DFT results

B4 Fe3 O12 Tb1 (P3121, No. 152); r2SCAN+U; atomic volume 9.9 Å3/atom
orthorhombic intermetallic Ba$_2$Pd$_5$Ga$_3$ (Ibam, #72); DFT (r2SCAN); atomic volume 21.2 Å3/atom
monoclinic intermetallic La$_3$Zn$_4$In$_7$ (C2/m, #12); DFT (r2SCAN); atomic volume 23.9 Å3/atom
C7H3Cl2NO (P-1); r2SCAN+rVV10; atomic volume 12.6 Å3/atom
tetragonal cerium iron germanide CeFeGe$_3$ (I4mm, #107); DFT (r2SCAN); atomic volume 18.6 Å3/atom
rhombohedral BaB$_2$S$_4$ (R$\bar{3}$c, #167); r2SCAN+rVV10; atomic volume 24.0 Å3/atom; vs measured: BaB2S4 (Cc): volume 20.99 Å³/atom (diffraction)
orthorhombic intermetallic ZrBeHg (Cmcm, #63); DFT (r2SCAN); atomic volume 17.2 Å3/atom
tetragonal intermetallic NiPd$_4$CuGa$_2$ (P4/mmm, #123); DFT (r2SCAN); atomic volume 13.6 Å3/atom